DFT results

With r2SCAN+rVV10, we obtain for rhombohedral KMg4As3 (R-3m) a ρ of 3.02 g/cc, a ΔE vs. competing phases of 19 meV/atom and an E_coh of 2.96 eV atom⁻¹.

Experimentally, Ba2NiMoO6 (Fm-3m) has a volume of 13.03 Å³/atom (diffraction). Calculations on double perovskite Ba2NiMoO6 (Fm-3m) with r2SCAN yield a volume of 13 A^3/atom.

With r2SCANh, we obtain for tetragonal Ruddlesden-Popper Sr3Hf2O7 (I4/mmm) a magnetic moment per atom of 0.0 μB/atom.

Calculations on monoclinic ScNiBe2 (C2/m) with PBE yield a volume of 12 A^3/atom.

With r2SCAN, we obtain for CaNi2Al3 (P6/mmm) a ρ of 4.10 g/cc, a ΔE vs. competing phases of 80 meV/atom, an E_coh of 4.17 eV atom⁻¹ and an electronic density of states at the Fermi level N(E_F) of 0.63 per eV per atom.

Calculations on rhombohedral MnMoN2 (R3m) with r2SCAN yield a magnetic moment per atom of 0.0 μB/atom.

With r2SCAN, we obtain for MgTeS3O12 (R3) a formation energy from the elements of -1.5 eV atom⁻¹.

Calculations on K3Zn8Sb6As2 (I4/mmm) with r2SCAN+rVV10 yield a volume of 25 A^3/atom.

With an optimally tuned hybrid (PBE-based, with a spin-orbit correction), we obtain for CaMg3Zn2P4 (P-3m1) a calculated difference between the minimum direct gap and the fundamental gap with the optimally tuned hybrid functional of 0.60 eV.

Experimentally, KBiSe2 (alloy, Fm-3m) has a band gap of 0.84 eV (diffuse reflectance). With HSE06, we obtain for β-KBiSe2 a calculated minimum direct energy gap of 2.10 eV.

Calculations on trigonal K2Na(NO3)3 (P31) with r2SCANh yield a formation energy from the elements of -1.0 eV atom⁻¹.

With r2SCAN, we obtain for orthorhombic ordered Hf0.5Zr0.5Si2 (Amm2) a formation energy from the elements of -0.6 eV atom⁻¹.

With r2SCAN, we obtain for rhombohedral Sm4MgNi2B6 (R-3m) a ρ of 6.80 g/cc and an electronic density of states at the Fermi level N(E_F) of 0.42 per eV per atom.

When PdSeS (alloy, Pbca) is measured, the band gap is 0.65 eV. Calculations on monoclinic PdSeS (P21/c) with HSE06 yield a calculated minimum direct energy gap of 1.47 eV.

With r2SCAN linear response, we obtain for monoclinic NiFeO(PO4) (C2/c) (transition: Néel) a linear-response Curie–Weiss temperature Θ_CW of -361 K and a spin-wave velocity (linear response) of 26.2 km s⁻¹.

With r2SCAN+D4, we obtain for monoclinic Hg2As3I (C2/c) a magnetic moment per atom of 0.0 μB/atom.

With HSE06, we obtain for monoclinic Ti2GeO6 (C2) a magnetic moment per atom of 0.0 μB/atom.

Calculations on tetragonal potassium tetraperoxochromate(V) (I-42m) with r2SCAN (remark: the magnetic order is undecided) yield a magnetic moment per atom of 0.1 μB/atom.

With r2SCAN+rVV10, we obtain for tetragonal CaFeO2Br (P4/nmm) a max. atomic moment of 3.63 Bohr magnetons, a net magnetization of 0.00 T and an E(lowest non-FM order) − E(FM) of -120.9 meV per magnetic atom.

Calculations on Ca4Ta2O9 (C2) (no spin) with r2SCAN yield a volume of 13 A^3/atom.

Calculations on NiTi3S6 (P-31c) with r2SCAN yield a max. atomic moment of 0.93 Bohr magnetons, a net magnetization of 0.02 T, a spin polarization ratio at the Fermi energy (absolute value) of 55 % and an E(lowest non-FM order) − E(FM) of 20 meV per magnetic atom.

With r2SCAN+rVV10, we obtain for orthorhombic strontium disulfate (Pmn21) a volume of 12 A^3/atom.

With BEEF-vdW, we obtain for ReO3-type CaHfF6 (compare: mixture) an energy of formation ΔE_f at the BEEF-vdW level of -4.015 eV atom⁻¹, a σ(ΔE_f) over the BEEF-vdW ensemble of 0.244 eV atom⁻¹, an ensemble error estimate for the energy with respect to the mixture of competing phases of 69 meV/atom and an ensemble probability of stability against decomposition into its competing phases of 82 %.

Calculations on hexagonal Lu3PtAu2In3 (P-62m) with r2SCAN yield a formation energy from the elements of -0.9 eV atom⁻¹.